First-principles data

Calculations on rhombohedral intermetallic MnCo$_{4}$Ga$_{3}$ [R-3m] with DFT (PBEsol) yield a density of electronic states g(E) within roughly 0.2 eV on either side of the Fermi level of 0.530 states/eV per atom, a spin polarization near the Fermi level of 51.75 %, a G$_{VRH}$ of 78.95 GPa, a Young's modulus (Voigt–Reuss–Hill average) of 209.7 GPa, a C$_{11}$ of 353.0 GPa and a C$_{12}$ of 146.4 GPa.

Calculations on trigonal SnTiS$_{2}$Te$_{2}$ [P3m1] with mBEEF (remark: doubtful: it includes the strain energy of another functional's geometry) yield a ΔH$_{f}$ of -0.60 eV per atom.

With MGGAC, we obtain for monoclinic Al$_{2}$GaNP$_{2}$ [Cm] a computed E$_{g}$^dir of 1.175 eV.

Calculations on In4Al3P2Sb5 [R3m] (on the lattice of In4Al3As2Sb5) with MACE-MPA-0 (machine-learned potential) yield a lowest q = 0 optical phonon frequency ν$_{opt}$ (minus sign if imaginary) of 22.69 1/cm.

Calculations on monoclinic potassium sodium gallium iodide (K$_{2}$NaGaI$_{4}$) [P2/m] with PET-OMat-S (machine-learned potential) (remark: without LO-TO splitting) yield a highest-frequency Γ mode without LO–TO splitting of 129 1/cm.

With DFT (r2SCAN), we obtain for Cs3SO4H [P-43m] (on the lattice of Cs3SO4F) (remark: without LO-TO splitting) a highest-frequency Γ mode without LO–TO splitting of 1081 1/cm.

Experimentally, unstrained B (R-3m) has a volume of 7.32 Å³/atom (diffraction). With MACE-MPA-0 (machine-learned potential), we obtain for α-B [R-3m] (+2.25% uniaxial strain along [11-20]) a cell volume per atom of 7.2 A^3/atom.

With DFT (PBEsol), we obtain for monoclinic intermetallic Ta$_{2}$NbRu$_{6}$Pt$_{3}$ [C2/m] a K$_{0}$ of 307 GPa.

Calculations on monoclinic CO$_{2}$ [C2] (-3% biaxial strain in the (001) plane, other dimensions held) with hybrid DFT (HSE06) yield a computed bandgap energy of 10.23 eV.

With DFT (r2SCAN), we obtain for tetragonal Ag$_{2}$Ba$_{2}$SeTeF$_{2}$ [P4mm] (-1.5% biaxial strain in the (100) plane) a lowest q = 0 optical phonon frequency ν$_{opt}$ (minus sign if imaginary) of 40.27 1/cm.

With hybrid DFT (HSE06), we obtain for NaLiSn2I6 [R3] (remark: without LO-TO splitting) a highest-frequency Γ mode without LO–TO splitting of 175 1/cm.

With DFT (r2SCAN), we obtain for orthorhombic intermetallic TaMo$_{3}$Au$_{2}$ [Amm2] a ΔH$_{f}$ of 0.08 eV per atom.

With DFT (r2SCAN), we obtain for monoclinic ordered Ga$_{0.5}$Al$_{0.5}$Sb [C2/m] a ΔH$_{f}$ of -0.13 eV per atom.

With MACE-MPA-0+D3(BJ) (machine-learned potential), we obtain for trigonal strontium calcium telluride (SrCa$_{2}$Te$_{3}$) [P-3m1] a C$_{44}$ of 34.24 GPa, a ν$_{VRH}$ of 0.225, a polycrystalline longitudinal sound velocity of 3.961 km/s, a transverse wave speed c$_{T}$ in a polycrystalline solid of 2.360 km/s and a Debye temperature (elastic) of 243.0 K.

With MACE-MPA-0 (machine-learned potential), we obtain for trigonal intermetallic MgPt$_{3}$In$_{2}$ [P-3m1] a lowest q = 0 optical phonon frequency ν$_{opt}$ (minus sign if imaginary) of 41.49 1/cm.

Calculations on rhombohedral strontium indium tin oxide (SrIn$_{2}$SnO$_{6}$) [R3] with DFT (r2SCAN) yield a cell volume per atom of 13.6 A^3/atom.